Formula	Space group	Case	Method	Remark	Result	experiment
Ta<sub>3</sub>AlC<sub>2</sub>	P6<sub>3</sub>/mmc, hexagonal	-1% (0001) biaxial strain	DFT (PBE)	-	lattice constant a 3.070 Å; lattice constant c 19.41 Å; density 12.45 g/cm³; mean distance to the nearest neighbour 2.303 Å; shortest distance from Ta to its first shell of neighbours 2.185 Å; longest distance from Ta to its first shell of neighbours 2.213 Å	unstrained Ta3AlC2 (P63/mmc): a = 3.09, c = 19.135 Å (293 K, diffraction), density = 12.2 g/cm³ (theoretical density from lattice parameters)
RuFe<sub>3</sub>C<sub>4</sub>	R3, rhombohedral	-0.75% (11-20) biaxial strain	DFT-LDA	-	volume 8.5 Å³/atom	-
In<sub>3</sub>Ga<sub>4</sub>P<sub>7</sub>	R3m, rhombohedral	-	DFT (PBEsol)	-	volume 22.3 Å³/atom	-
NaCaAlAs<sub>2</sub>	Pmmm, orthorhombic	-	DFT (PBE)	doubtful: the k-mesh, or the interpolation on it, may be too coarse	density of states within about 0.2 eV of the Fermi level 0.501 states/eV per atom	-
WMo3SeTe7	P3m1	-	rev-vdW-DF2	-	lattice constant a 3.505 Å; lattice constant c 27.89 Å; density 8.079 g/cm³; mean distance to the nearest neighbour 2.703 Å; shortest distance from W to its first shell of neighbours 2.731 Å; longest distance from W to its first shell of neighbours 2.733 Å	-
K4Ga4SSe7	P3m1	at 2 GPa	PBE+D3(BJ)	-	density 3.921 g/cm³; mean distance to the nearest neighbour 2.734 Å; mean distance from the K site to its 4 nearest neighbours 3.165 Å	-
anatase (titanium dioxide)	-	+2.4% uniaxial strain parallel to [001]	Buckingham (force field)	-	volume 11.5 Å³/atom	unstrained TiO2 (I41/amd): volume = 11.37 Å³/atom (298 K, diffraction)
Co<sub>3</sub>Mn<sub>2</sub>S<sub>2</sub>	R-3m, rhombohedral	-	DFT (PBEsol)	-	density of states within about 0.2 eV of the Fermi level 0.810 states/eV per atom; spin polarisation near the Fermi level 57.45 %; largest spin moment on one atom 3.444 μB	-
orthorhombic palladium monosilicide	-	+1.5% biaxial strain parallel to (001), zero out-of-plane strain	rev-vdW-DF2	-	density of states within about 0.2 eV of the Fermi level 0.293 states/eV per atom	-
Mo<sub>2</sub>STe<sub>3</sub>	Imm2, orthorhombic	+0.5% (010) biaxial strain	optB88-vdW	-	electron effective mass 0.66 m_e	-
ZrSSe	P3m1, trigonal	-	DFT-LDA	-	calculated smallest direct gap 1.056 eV	-
CaMnSi	P4/nmm, tetragonal	-	DFT (PBEsol)	-	lattice constant a 3.898 Å; lattice constant c 7.544 Å; density 3.567 g/cm³; mean distance to the nearest neighbour 2.568 Å	a = 4.181, c = 7.143 Å (diffraction)